ordered SnS₁.₅Se₀.₅ (Cm, #8), sheet, 1-layer-thick film / DFT-LDA / computed lowest direct band-gap energy E_dir 1.014 eV
HgSnSe₂ (Cm, #8), sheet, 1-layer-thick film / HSE06@PBE / ionization potential (IP) 6.0 eV
LiOH (P4/nmm, #129) / DFT-LDA / volume 8 Å³ per atom [experiment: volume 9.08 Å³/atom (diffraction)]
MoSSe (P-6m2, #187), neutral point defect V_Mo (next to 6 Se), 24-atom simulation cell / r²SCAN+D3(BJ) / mean outward relaxation of the nearest neighbours around the defect -0.067 Å / largest displacement of a host atom 0.067 Å
W5Mo2 (C2/m) / MS2 / computed band gap 0.0 eV
ordered Sn₀.₇₅Ge₀.₂₅O₂ (Immm, #71), point defect In_Sn (site 2 of 2), 1 of 6 replaced / revPBE (remark: doubtful: it includes the strain energy of another functional's geometry) / substitution energy 2.1 eV
GaAl₂In₃N₆ (P31m, #157) / AM05 / me* 0.13 m_e
AlInSc₃N₅ (Imm2, #44) / DFT (r2SCAN) / a-axis length 3.140 Å / b lattice parameter 4.501 Å / length of lattice vector c 15.76 Å / theoretical density 5.172 g cm⁻³ / mean nearest-neighbour (NN) spacing 2.182 Å / Sc–neighbour distance averaged over the 6 closest atoms 2.236 Å
LaY (R-3m), (10-10) surface, 5.3 Å film / DFT (PBE) / workfunction 3.1 eV
PbRb₂Cl₆ (Fm-3m, #225), neutral point defect Hᵢ, 36-atom simulation cell / DFT (r2SCAN) / total spin moment per cell 1 Bohr magnetons / highest spin magnetic moment among all atomic sites 0.316 Bohr magnetons
GaAlIn₂Sc₂N₆ (Pmm2, #25), point defect Hg_In (site 2 of 2), 1 of 4 replaced / RPBE (remark: doubtful: the moment doesn't fit the electron count, so bands are partly filled on this k-mesh) / total spin moment per cell 0.563 Bohr magnetons / highest spin magnetic moment among all atomic sites 0.066 Bohr magnetons
MnRb₂F₄ (Fmmm, #69), point defect Cu_Mn, 1 of 4 replaced / optB88-vdW / total spin moment per cell 4.027 Bohr magnetons / highest spin magnetic moment among all atomic sites 4.507 Bohr magnetons